Computed values

copper palladium cobalt oxide (CuPdCo$_{2}$O$_{4}$) in No. 10 by r²SCAN (remark: doubtful) → refractive index at 589 nm 2.963
TiCr2Ag9 in P4/mmm, on the lattice of TiCr2Pt9 by PBEsol → B$_{0}$ 220 GPa
ramsdellite O$_{2}$Ti in No. 62 by GFN1-xTB (tight binding) → calculated electronic band gap 2.0 eV; vs lab value: O2Ti (phase not stated): band gap = 3.05 eV (at T above 800 K)
AgAl$_{3}$As$_{2}$Se$_{2}$ in No. 115 by r²SCAN → directionally averaged hole effective mass (harmonic mean) 0.416 mₑ
SbScTe in No. 129 by SCAN+rVV10 → formation energy from the elements -1.0 eV atom⁻¹
Co2CrGaO6 in R3 by PBEsol (remark: doubtful: a reported test of magnetic order or of stability may not show what is said of it) → largest local magnetic moment (spin contribution) 2.532 μB
C$_{5}$H$_{6}$IN$_{3}$O$_{2}$ in No. 19, 0.5 GPa by r2SCAN+D3(BJ) → electron effective mass 6.25 mₑ
CeNiCd in P-62m by SG4 → electronic DOS in a window of about ±0.2 eV centered on the Fermi energy 1.729 states/eV per atom
CdPbS$_{3}$SeSn$_{2}$ in No. 8 by LDA → calculated lowest direct bandgap 0.501 eV
C$_{9}$H$_{7}$P$_{3}$ in No. 2 by HSE06+D3 → lattice constant a 4.211 angstrom, cell parameter along the b axis 9.394 angstrom, unit cell dimension c 13.78 angstrom, crystal density 1.298 g/cc, ⟨d$_{NN}$⟩ 1.234 angstrom, minimum distance from P to its nearest neighbors 1.540 angstrom
intermetallic MgFePd$_{6}$ in No. 123 by HSE06 (remark: doubtful: it includes the strain energy of another functional's geometry) → formation energy from the elements -0.5 eV atom⁻¹
intermetallic Ag$_{2}$CuAu$_{9}$ in No. 12 by HSE06 → mean atomic volume 17 Å³/atom
AlCo$_{2}$Ir$_{2}$Ti$_{2}$Zn in No. 115 by r²SCAN → polycrystalline shear wave velocity 2.793 km/s, Debye characteristic temperature from elastic data 392.4 K
cobalt silicide (Co$_{3}$Si) in No. 194 by r²SCAN → electronic DOS in a window of about ±0.2 eV centered on the Fermi energy 0.906 states/eV per atom
InSb in Pmna, +1.5% uniaxial strain along [001] by HSE06 → calculated electronic band gap 0.0 eV; vs lab value: unstrained InSb (F-43m): band gap = 0.16 eV
magnesium iron oxide (MgFe$_{2}$O$_{3}$) in No. 71 by HSE06 → magnetization M 1.3 μB/atom
Bi$_{2}$O$_{7}$Si$_{2}$ in No. 227 by MACE-MPA-0 (machine-learned potential) → B$_{0}$ 217 GPa
C$_{18}$H$_{4}$Cl$_{4}$N$_{4}$S$_{4}$ in No. 2, 0.5 GPa by optB86b-vdW → calculated electronic band gap 1.2 eV
Sc$_{4}$SeTe$_{3}$ in No. 65, Imma ordered phase, 42% dissimilar pairs by PET-MAD-S 1.6 (machine-learned potential) → polycrystalline shear wave velocity 2.462 km/s, Debye characteristic temperature from elastic data 283.1 K
C2ZnN2Se2 in C2/m, at 0.5 GPa by MS-PBEl → calculated lowest direct bandgap 2.286 eV
fergusonite LuNbO$_{4}$ in No. 15, +1% uniaxial strain parallel to [010] by HSE06 → lattice constant a 6.970 angstrom, cell parameter along the b axis 10.97 angstrom, unit cell dimension c 5.029 angstrom, crystal density 7.683 g/cc, ⟨d$_{NN}$⟩ 1.936 angstrom, minimum distance from O to its nearest neighbors 1.843 angstrom; vs lab value: LuNbO4 (C2/c): a = 6.981, b = 10.827, c = 5.041 Å (single crystal, single-crystal X-ray diffraction, on the paper's own axes)
Ag2TeBr6 in R-3 by MACE-MPA-0+D3(BJ) (machine-learned potential) → formation energy from the elements -0.6 eV atom⁻¹
barium lanthanum lead oxide (BaLa$_{2}$PbO$_{6}$) in No. 148 by MACE-MPA-0 (machine-learned potential) → formation energy from the elements -2.6 eV atom⁻¹
PbSn2Mg2Te5 in I4mm, +3% uniaxial strain along [110] by LDA → ΔE vs. the undeformed cell 9.556 meV/atom, applied uniaxial stress (σ > 0 for tension) 3.283 GPa